DFT results

compound & space group & system & method & result & experimental value \\
\hline
TiWP2I2 & P-6m2, No. 187 & - & rev-vdW-DF2 & density 6.224 g/cm³; mean distance to the nearest neighbour 2.596 Å; lattice constant a 3.692 Å; lattice constant c 12.37 Å; mean distance from the Ti site to its 6 nearest neighbours 2.429 Å & - \\
Sn2Cu3Ni3 & R-3m, No. 166 & - & DFT-PBE & density 9.119 g/cm³; mean distance to the nearest neighbour 2.590 Å; lattice constant a 4.250 Å; lattice constant c 21.10 Å; mean distance from the Ni site to its first shell of neighbours 2.745 Å & - \\
HfZrBa2O6 & P4/mmm, No. 123 & initial symmetry P4mm & DFT-PBE & density 7.082 g/cm³; mean distance to the nearest neighbour 2.278 Å; lattice constant a 5.966 Å; lattice constant c 4.218 Å; shortest distance from Zr to another atom 2.109 Å & - \\
Nb2SrBaO6 & Fm-3m, No. 225 & (001) biaxial strain, ε = -2.25% & DFT-PBE & density 6.360 g/cm³; mean distance to the nearest neighbour 2.178 Å; shortest distance from Nb to its first shell of neighbours 1.998 Å; longest distance from Nb to its first shell of neighbours 2.071 Å; strain normal to the (001) plane 1.304 % & - \\
MgGeO3 ilmenite & - & - & DFT (LDA) & density 5.083 g/cm³; mean distance to the nearest neighbour 1.883 Å; lattice constant a 4.912 Å; lattice constant c 13.60 Å; mean distance from the Ge site to its 6 nearest neighbours 1.897 Å & density = 4.97 g/cm³ (ilmenite), a = 4.936, c = 13.76 Å (ilmenite) \\
GeTe2 & P3221, No. 154 & - & DFT (LDA) & density 6.075 g/cm³; mean distance to the nearest neighbour 2.631 Å; lattice constant a 6.302 Å; lattice constant c 7.816 Å; mean distance from the Te site to its 2 nearest neighbours 2.635 Å & - \\
SnZnSe2 & P-6m2, No. 187 & - & rev-vdW-DF2 & density 4.594 g/cm³; mean distance to the nearest neighbour 2.575 Å; lattice constant a 4.014 Å; lattice constant c 17.71 Å; mean distance from the Se site to its first shell of neighbours 2.610 Å & - \\
ReVZr & Imma, No. 74 & - & DFT-PBEsol & density 11.01 g/cm³; mean distance to the nearest neighbour 2.742 Å; lattice constant a 5.198 Å; lattice constant b 5.202 Å; lattice constant c 7.329 Å; mean distance from the Zr site to its 16 nearest neighbours 3.079 Å & - \\
Hf3TiN4 & Pm-3m & - & DFT-PBE & density 11.81 g/cm³; mean distance to the nearest neighbour 2.240 Å; lattice constant a 4.480 Å; mean distance from the Ti site to its 6 nearest neighbours 2.240 Å & - \\
Zr3Ge3N8 & R3 & - & DFT-r2SCAN & density 5.594 g/cm³; mean distance to the nearest neighbour 1.892 Å; lattice constant a 9.502 Å; lattice constant c 6.875 Å; mean distance from the Ge site to its 4 nearest neighbours 1.871 Å & - \\
V3Al3P8 & R3, No. 146 & - & DFT-PBEsol & density 2.711 g/cm³; mean distance to the nearest neighbour 2.274 Å; lattice constant a 11.48 Å; lattice constant c 7.756 Å; mean distance from the P site to its 3 nearest neighbours 2.317 Å & - \\
MgZr4GeC2 & P-6m2, No. 187 & - & DFT-PBE & density 5.663 g/cm³; mean distance to the nearest neighbour 2.500 Å; lattice constant a 3.330 Å; lattice constant c 14.83 Å; mean distance from the Mg site to its 12 nearest neighbours 3.329 Å & - \\
Sr3SeTe2 & P-6m2 & - & DFT-r2SCAN & density 4.633 g/cm³; mean distance to the nearest neighbour 3.276 Å; lattice constant a 4.557 Å; lattice constant c 11.90 Å; mean distance from the Sr site to its first shell of neighbours 3.340 Å & - \\
fluorite TiO2 & - & - & DFT-PBE & density 4.699 g/cm³; mean distance to the nearest neighbour 2.093 Å; lattice constant a 4.833 Å; shortest distance from Ti to another atom 2.093 Å & TiO2 (phase not stated): density = 4.23 g/cm³ (fully dense) \\
Au2ClI & P3m1, No. 156 & - & DFT-PBEsol & density 8.000 g/cm³; lattice constant c 7.296 Å; mean distance from the Au site to its 4 nearest neighbours 2.665 Å & - \\
B2NP & P-6m2, No. 187 & - & rev-vdW-DF2 & density 2.253 g/cm³; mean distance to the nearest neighbour 1.686 Å; lattice constant a 2.920 Å; lattice constant c 6.648 Å; mean distance from the P site to its 3 nearest neighbours 1.686 Å & - \\
CoPdGe2 & P21 & - & DFT-PBE & density 8.809 g/cm³; mean distance to the nearest neighbour 2.402 Å; lattice constant a 4.843 Å; lattice constant b 4.761 Å; lattice constant c 5.080 Å; β of the conventional cell 90.73 ° & - \\
Cs2SeBr6 & Fm-3m & - & DFT-PBE & density 3.969 g/cm³; mean distance to the nearest neighbour 2.909 Å; lattice constant a 11.13 Å; mean distance from the Cs site to its 12 nearest neighbours 3.939 Å & - \\
TaSbSe5 & I4mm & - & DFT-PBEsol & density 3.712 g/cm³; mean distance to the nearest neighbour 2.487 Å; lattice constant a 6.497 Å; lattice constant c 14.79 Å; mean distance from the Sb site to its 5 nearest neighbours 2.783 Å & - \\
BiAuNF & P3m1, No. 156 & - & rev-vdW-DF2 & density 9.820 g/cm³; mean distance to the nearest neighbour 2.206 Å; lattice constant a 3.422 Å; lattice constant c 7.320 Å; mean distance from the Au site to its first shell of neighbours 2.023 Å & - \\
Pd2PtHfGe2 & P2/m, No. 10 & - & DFT-PBE & density 12.18 g/cm³; mean distance to the nearest neighbour 2.661 Å; lattice constant a 6.178 Å; lattice constant b 4.064 Å; lattice constant c 8.462 Å; β of the conventional cell 110.1 ° & - \\
purple plague (AuAl2) & - & - & DFT (LDA) & density 7.897 g/cm³; mean distance to the nearest neighbour 2.578 Å; lattice constant a 5.954 Å; mean distance from the Au site to its 8 nearest neighbours 2.578 Å & density = 7.71 g/cm³ (fcc, X-ray density from lattice constant), a = 5.997 Å (293 K, specimen composition Al1.95Au, X-ray diffraction) \\
AlB2P3 & P-3m1, No. 164 & - & PBE+D3(BJ) & density 2.614 g/cm³; mean distance to the nearest neighbour 2.012 Å; lattice constant a 3.230 Å; lattice constant c 19.90 Å; mean distance from the P site to its 3 nearest neighbours 2.038 Å & - \\
GaTlTe2 & I4/mcm, No. 140 & - & DFT-r2SCAN & density 6.922 g/cm³; mean distance to the nearest neighbour 2.853 Å; lattice constant a 8.589 Å; lattice constant c 6.885 Å; mean distance from the Te site to its 2 nearest neighbours 2.656 Å & a = 8.429 Å \\